DFT results

At the Stillinger-Weber (force field) level, 2H-zinc(II) sulfide shows a lowest optical-branch frequency at the BZ center (negative for an imaginary mode) of 84.92 cm^-1.
According to WC, CsCl-type CoSi (space group Pm-3m) has a DOS within ~0.2 eV of EF of 0.890 states/eV per atom, a ⟨vF⟩ of 2.540 10⁵ m/s, a spin polarization ratio near the Fermi energy of -54.30 % and a largest single-site spin moment (m_max) of 0.490 Bohr magnetons.
According to DFT (PBEsol), D03 GaFe₃ (space group Fm3̄m) has a DOS within ~0.2 eV of EF of 0.832 states/eV per atom, a ⟨vF⟩ of 2.601 10⁵ m/s, a spin polarization ratio near the Fermi energy of -38.86 % and a largest single-site spin moment (m_max) of 2.378 Bohr magnetons. Measurements on it find an ordered moment of 2.18 μB (for Fe, 298 K, site D).
At the revPBE level, CsCl-type HgCa (space group Pm3̄m) shows a ΔEf of -0.58 eV per atom. In the lab, it shows a formation enthalpy of -114 kJ/mol (298 K, Knudsen effusion mass spectrometry).
At the DFT (PBEsol) level, zinc blende SiGe (at 4 GPa) shows a bulk modulus of 99 GPa.
According to DFT (PBE), WMoZn₂O₈ (space group I4̄) (remark: doubtful) has a hole effective mass (harmonic mean over directions) of 5.292 mₑ.
At the DFT (PBE) level, Hf₂Ge (space group I4/mcm) (ε_biax = +1.5% in the (100) plane) shows a calculated band gap Eg of 0.00 eV. When unstrained Hf2Ge (I4/mcm) is measured, the band gap is 0 eV (metallic, no gap).
According to rev-vdW-DF2, Al₂Ge₄O₁₁ (space group P1̄) has a ΔEf of -2.16 eV per atom.
According to DFT (PBEsol), AlGaIn₂O₆ (space group Cm) (ε_biax = +3% in the (001) plane) has a hole effective mass (harmonic mean over directions) of 2.646 mₑ, an elastic strain energy of 13.12 meV/atom and an average in-plane stress (tensile positive) of 5.893 GPa.
According to SevenNet-l3i5 (machine-learned potential), SnCdSb₂ (space group R3m) (ε_biax = -1.5% in the (0001) plane) has an elastic strain energy of 2.217 meV/atom and an average in-plane stress (tensile positive) of -0.657 GPa.
According to DFT-LDA, ZnSnGe2O4 (space group I4mm) has a calculated smallest direct gap of 1.287 eV.
At the DFT (PBE) level, Ni₃PdGe₂Si₂ (space group Pm) shows a DOS within ~0.2 eV of EF of 0.301 states/eV per atom.
According to DFT-LDA, Pb4SSe3 (space group Pmm2) (remark: doubtful: the gap is so narrow that the bands may be inverted) has a conduction-band effective mass of 0.13 mₑ.
At the DFT (PBE) level, TiSi₅C₆ (space group P3m1) shows a lowest optical-branch frequency at the BZ center (negative for an imaginary mode) of 82.04 cm^-1, an average electronic part of the relative permittivity of 8.998 and a n∞ (orientational average) of 3.000.
According to PET-OMAD-S (machine-learned potential), Bi₃AsSeTe₅ (space group Cm) (remark: without LO-TO splitting) has a highest-frequency Γ mode without LO–TO splitting of 163 cm^-1.
According to PBE+D3(BJ), zinc metasilicate (space group R32) (uniaxially strained by +2.4% along [0001]) has a calculated band gap Eg of 2.85 eV.